Calculated properties

AgZn2AlSe4 (I-42m); DFT (r2SCAN); me* 0.14 m0
Ti2FeRuAl4 (P-4m2); hybrid DFT (HSE06); density 5.490 g/cm³; mean distance to the closest neighbouring atom 2.590 Å; average distance d_avg from Ru to the 8 nearest atoms 2.629 Å; average distance d_avg from Fe to the 8 nearest atoms 2.585 Å
monoclinic Ni5Pt5Co2 (C2/m, no. 12); DFT-PBEsol; density of states within about 0.4 eV of the Fermi energy 1.304 states/eV per atom; spin polarization around the Fermi energy -37.60 %; largest local spin magnetic moment μ_spin 1.897 Bohr magnetons
tetragonal Cu2Ag (I4/mmm, no. 139), neutral silver-site vacancy (V_{Ag}), Cu-rich limit, 27-atom supercell; DFT (LDA) (remark: doubtful: it includes the strain energy of another functional's geometry); formation enthalpy 2.02 eV
tetragonal NbRuO4 (P-42_1m, no. 113), oxygen-site nitrogen (N_{O}) (next to 1 Nb and 2 Ru), on 1 of 16 sublattice sites; MS1 (remark: doubtful: it includes the strain energy of another functional's geometry); substitution energy 2.67 eV
TiTaNbC3 (P3m1), neutral Ta vacancy (site 1 of 2), 48-atom cell; DFT-PBEsol; density of states within about 0.4 eV of the Fermi energy 0.298 states/eV per atom
hexagonal AuIr2La3Mg3 (P-62m, no. 189), (10-10) facet, d_slab = 13.1 Å; r2SCAN+SOC; density of states within about 0.2 eV of the Fermi energy 0.599 states/eV per atom
HfFePd6 (P63/mmc), Pt substituting for Pd (site 2 of 2), 1 in 24; DFT (r2SCAN); unit cell dimension a 5.578 Å; lattice parameter c 9.011 Å; average bond length at the dopant site (12 nearest neighbors) 2.777 Å; volumetric strain based on volume per atom 0.084 %
tetragonal VNa2KO4 (I-42m, no. 121); DFT-PBEsol (remark: without LO-TO splitting); ω_max(Γ) 818 cm-1
orthorhombic BiPbFr (Imm2, no. 44); DFT-PBEsol; softest optical mode frequency at q = 0 (negative if unstable) 34.17 cm-1
La3YIn4 (P4/mmm), neutral In-on-La antisite (8-fold site), 32-atom cell, from the pure elements; DFT (LDA) (remark: doubtful: it includes the strain energy of another functional's geometry); formation enthalpy 1.20 eV
TiMoC2 (R3m), Si substituting for C (site 2 of 2), 12.5% Si; vdW-DF-C09; density of states within about 0.4 eV of the Fermi energy 0.186 states/eV per atom
Hf2TaIr (P4/mmm); DFT (LDA); density of states within about 0.2 eV of the Fermi energy 0.869 states/eV per atom; mean carrier speed at the Fermi energy 3.766 10⁵ m/s
cubic ZnNi4Mg (F-43m, no. 216); SCAN+rVV10; density of states within about 0.4 eV of the Fermi energy 0.909 states/eV per atom
IrPdNi2Si2 (P4mm); HSEsol; density of states within about 0.4 eV of the Fermi energy 0.264 states/eV per atom
trigonal Pt2HfSSe5 (P3m1, no. 156), selenium-site tellurium (Te_{Se}) (site 5 of 5), on 1 of 20 sublattice sites; rVV10; substitution energy 0.84 eV
BaBi2F12 (P-1), sheet, 1 layer; SevenNet-l3i5+D3(BJ) (machine-learned potential); ΔHf -2.35 eV per atom
1T-SiTe2, silicon-site palladium (Pd_{Si}), on 1 of 9 sublattice sites; PET-MAD-S 1.6 (machine-learned potential) (remark: doubtful: it includes the strain energy of another functional's geometry); substitution energy -1.13 eV
cubic AlMn (Pm-3m, no. 221), aluminum-site antimony (Sb_{Al}), on 1 of 16 sublattice sites; DFT-PBEsol; unit cell dimension a 2.924 Å; average bond length at the dopant site (8 nearest neighbors) 2.554 Å; volumetric strain based on volume per atom 1.102 %
monoclinic V3Ti2Si4 (P2_1/c, no. 14), (100) facet, d_slab = 12.1 Å; hybrid DFT (HSE06) (remark: doubtful: it includes the strain energy of another functional's geometry); surface energy γ 2.22 J/m^2
Ir, thin (0001)-oriented layer, ~13 Å thick; HISS+SOC; work function 5.49 eV
Zr4Mn (I4/m), (101) surface, 8.9 Å film; DFT-PBEsol; work function 3.23 eV
orthorhombic AuCu2La (Cmcm, no. 63); BEEF-vdW; density of states within about 0.4 eV of the Fermi energy 0.524 states/eV per atom; alloy formation enthalpy from the P63/mmc parent compounds LaAu3 and LaCu3 -13.78 meV atom⁻¹
hexagonal CuAuZr (P-6m2, no. 187), (11-20) facet, d_slab = 13.4 Å; hybrid DFT (HSE06); calculated E_gap 0.00 eV
rhombohedral RhAg2Cl6 (R-3, no. 148), 2D form, number of layers: 2; HSE06+D3(BJ); calculated E_gap 0.00 eV
monoclinic GaZr3HfSi (C2, no. 5); PET-MAD-S 1.6 (machine-learned potential); vt (polycrystal) 2.939 km/s; θD from the mean sound velocity 357.8 K
monoclinic TlCl2Br (Cm, no. 8), 2D form, layer count 1; DFT (LDA) (remark: doubtful: it includes the strain energy of another functional's geometry); ΔHf -0.82 eV per atom
orthorhombic Zr2Ni2Ge3 (Cmcm, no. 63), (110) facet, d_slab = 7.6 Å; DFT (r2SCAN); mean distance to the closest neighbouring atom 2.438 Å; film thickness t from the outermost nuclear positions 6.432 Å; min. internuclear distance 2.296 Å
rock-salt KCl (Fm-3m, no. 225); PBE0; calculated E_gap 7.26 eV; vs measured: band gap 8.7 eV
tetragonal AgRuScY (P4mm, no. 99), (110) facet, d_slab = 4.7 Å; TASK; work function 2.94 eV
monoclinic WBaO4 (P2_1/m, no. 11), (001) facet, d_slab = 21.8 Å; SOGGA (remark: doubtful: the result may owe much to the strain of another method's geometry); electron affinity 3.30 eV
Cu7In6 (R-3m), (10-11) surface, 4.4 Å film; DFT (r2SCAN); mean distance to the closest neighbouring atom 2.573 Å; film thickness t from the outermost nuclear positions 3.180 Å; min. internuclear distance 2.411 Å